## NiZrTa$_{2}$O$_{8}$ (space group P2)
r²SCAN results
net magnetization: 0.17 Bohr magnetons per atom

## CoFe (space group Pm$\bar{3}$m), at 6 gigapascals
revPBE results
net magnetization: 2.28 Bohr magnetons per atom
observed: CoFe (Pm-3m) at ambient pressure: saturation moment per atom 2.4 μB (nearly complete atomic order)

## MnCdC$_{2}$O$_{6}$ (space group R$\bar{3}$), lattice fixed to that of MnFeC$_{2}$O$_{6}$
GGA-PBEsol results
net magnetization: 0.50 Bohr magnetons per atom

## Ag$_{2}$PbTiO$_{4}$ (space group P$\bar{3}$m1), at 4 gigapascals
r²SCAN results
net magnetization: 0.09 Bohr magnetons per atom

## NiFeOS (space group R3m)
LDA results
remark: doubtful
net magnetization: 0.59 Bohr magnetons per atom

## Sb$_{2}$FeGaO$_{6}$ (space group R3), -3% (0001) biaxial strain
GGA-PBE results
net magnetization: 0.50 Bohr magnetons per atom

## NdAlGe (space group I4$_{1}$md), +2.4% (001) biaxial strain
LDA results
net magnetization: 1.16 Bohr magnetons per atom
observed: unstrained NdAlGe (LaPtSi-type tetragonal, I41md): saturation moment per atom 0.9667 μB (single crystal, in a saturating field, 2 K, magnetisation)

## CuFe (space group P-6m2), -2% biaxial strain in the (10-10) plane
GGA-PBE results
net magnetization: 1.25 Bohr magnetons per atom
observed: unstrained CuFe (alloy, Fm-3m): saturation moment per atom 1.162 μB (0 K, saturation magnetization)